Calculated properties

Crystal	Symmetry	System	Functional	Remark	Result	experiment
LaScSb2O6	R3m	-	PBE	-	mass density 4.718 g/cm3; mean nearest-neighbour distance 2.048 Å; cell length a 6.216 Å; c-axis lattice parameter 16.51 Å; average nearest-neighbor distance around Sb (CN = 6) 2.678 Å	-
Ge<sub>2</sub>Si<sub>3</sub>	C2/m, monoclinic	In atom occupying a Ge lattice site (next to 3 Ge and 1 Si), 1 out of 12	BLYP	doubtful: it includes the strain energy of another functional's geometry	substitutional energy 0.79 eV	-
TeS<sub>3</sub>	Im-3m, cubic	Se atom occupying a Te lattice site, 1 out of 8	rSCAN	doubtful: it includes the strain energy of another functional's geometry	substitutional energy -0.08 eV	-
2H-molybdenum ditelluride	P6<sub>3</sub>/mmc, hexagonal	2D slab, 3 ML	rev-vdW-DF2	-	CBM effective mass 0.53 m_0	-
W2Ag	P-3m1	(11-20) surface, 6.9 Å film	LDA	-	density of states within about 0.2 eV of the Fermi energy 0.937 states/eV per atom	-
ZrTaC<sub>2</sub> (zirconium tantalum carbide)	P4/mmm, tetragonal	(110) slab, d<sub>slab</sub> = 4.6 Å	PBE	-	mean nearest-neighbour distance 2.206 Å; film thickness measured between the outermost atomic centers 2.309 Å; minimum nearest-neighbour distance 2.128 Å	-
PdNiGe<sub>2</sub> (palladium nickel germanide)	Pmn2<sub>1</sub>, orthorhombic	(100) slab, d<sub>slab</sub> = 7.0 Å	PET-OMat-S (machine-learned potential)	-	surface energy 1.10 J/m²	-
BaSi<sub>2</sub> (barium disilicide)	P6/mmm, hexagonal	(11-20) slab, d<sub>slab</sub> = 16.4 Å	PBEsol	-	surface energy 0.49 J/m²	-
In2GaAs3	P3m1	Sb substituting for As (site 2 of 6), 1 in 18	PBE	-	computed electronic gap between occupied and empty levels 0.000 eV	-
KLiNb<sub>2</sub>Se<sub>4</sub> (potassium lithium niobium selenide)	P-3m1, trigonal	(11-20) slab, d<sub>slab</sub> = 8.8 Å	PBEsol	-	mean nearest-neighbour distance 2.578 Å; film thickness measured between the outermost atomic centers 12.43 Å; minimum nearest-neighbour distance 2.401 Å	-
PbCdTe<sub>2</sub> (lead cadmium telluride)	R-3m, rhombohedral	Br atom occupying a Te lattice site, 1 out of 14	PBE	-	substitutional energy -0.79 eV	-
YScGa<sub>2</sub>O<sub>6</sub> (yttrium scandium gallium oxide)	R3, rhombohedral	-	PBEsol	doubtful	hole eff. mass (directional harmonic avg.) 2.128 m_0	-
beta-brass (CuZn)	-	-	PBE	-	atomic volume 13.0 A^3/atom	volume 12.77 Å³/atom (diffraction)
MoOSe(001) slab	P2<sub>1</sub>3, cubic	d<sub>slab</sub> = 5.6 Å	PBEsol	doubtful: the cells may differ in a second way, such as a distortion that only some of them made, so their differences needn't come from the stated change	surface energy -0.17 J/m²	-
D022 TiAl3	I4/mmm	(100) surface, 7.6 Å film	LDA	-	density of states within about 0.2 eV of the Fermi energy 0.746 states/eV per atom	-
Pd (palladium)	-	(111) slab, d<sub>slab</sub> = 6.7 Å	WC	-	density of states within about 0.2 eV of the Fermi energy 2.414 states/eV per atom	-
Heusler MnAu<sub>2</sub>Al(110) slab	-	d<sub>slab</sub> = 8.9 Å	PBE	-	net magnetization 1.02 μB/atom	-
SrPbTi<sub>2</sub>O<sub>6</sub> (strontium lead titanium oxide)	P4mm, tetragonal	-	mBJ	-	computed band gap 2.39 eV	Pb0.5Sr0.5TiO3 (alloy): optical gap 3.55 eV (film)
MgLiP (magnesium lithium phosphide)	P-62m, hexagonal	-	RPBE	-	computed E<sub>g</sub> (direct) 0.729 eV	-
Ni<sub>2</sub>GeSi(010) slab	Pmc2<sub>1</sub>, orthorhombic	d<sub>slab</sub> = 11.2 Å	LDA	-	density of states within about 0.2 eV of the Fermi energy 0.484 states/eV per atom	-
HgCr<sub>2</sub>S<sub>4</sub> (mercury chromium sulfide)	I4<sub>1</sub>/amd, tetragonal	Sb atom occupying a Hg lattice site, 1 out of 4	PBEsol	doubtful	density of states within about 0.4 eV of the Fermi energy 0.191 states/eV per atom; electron spin polarization in an energy window around E<sub>F</sub> -4.95 %	-
SnSeTe	-	I atom occupying a Se lattice site in a sheet, 14.3% I doping	PBE	-	density of states within about 0.4 eV of the Fermi energy 0.307 states/eV per atom	-
LiAu<sub>3</sub> intermetallic	-	(111)-oriented slab, ~9 Å thick	vdW-DF-C09	-	computed band gap 0.00 eV	-
W2MoPtTe8	Pm	-	PET-OMat-S (machine-learned potential)	doubtful: it includes the strain energy of another functional's geometry	energy of mixing ΔE<sub>mix</sub> (reference states: WMoTe<sub>4</sub> and WPtTe<sub>4</sub>, both in space group P21/m) 45.28 meV/atom	-
NbWMoSi<sub>6</sub> (niobium tungsten molybdenum silicide)	I4mm, tetragonal	neutral vacant Nb site, 36-atom supercell	PBE	-	avg. 1NN radial relaxation around the defect (+ outward, − inward) -0.047 Å; maximum host-atom displacement Δr<sub>max</sub> 0.077 Å	-
GdPd<sub>3</sub> intermetallic	Pm-3m, cubic	(111) slab, d<sub>slab</sub> = 9.4 Å	MACE-MPA-0 (machine-learned potential)	-	surface energy 1.27 J/m²	-
hcp copper(11-20) slab	P6<sub>3</sub>/mmc, hexagonal	d<sub>slab</sub> = 6.4 Å	PBE	-	mean nearest-neighbour distance 2.488 Å; film thickness measured between the outermost atomic centers 4.962 Å; minimum nearest-neighbour distance 2.481 Å	-
MgZnO<sub>2</sub> (magnesium zinc oxide)	R-3m, rhombohedral	-	PBE	-	atomic volume 9.9 A^3/atom	-
RuCoNiAl3	P3m1	Pd substituting for Ru, 25% Pd	PBEsol	-	density of states within about 0.4 eV of the Fermi energy 0.486 states/eV per atom	-
Au<sub>2</sub>Al intermetallic	-	(110)-oriented slab, ~9 Å thick	LDA	doubtful	density of states within about 0.2 eV of the Fermi energy 0.253 states/eV per atom	-
Al<sub>2</sub>AsSb(11-20) slab	P3m1, trigonal	d<sub>slab</sub> = 6.3 Å	HSE06@PBE	-	valence band maximum below the vacuum level 5.42 eV	-
MgSiO<sub>3</sub> (magnesium metasilicate)	C2/m, monoclinic	(100) slab, d<sub>slab</sub> = 18.8 Å	PBEsol	-	EA 3.48 eV	-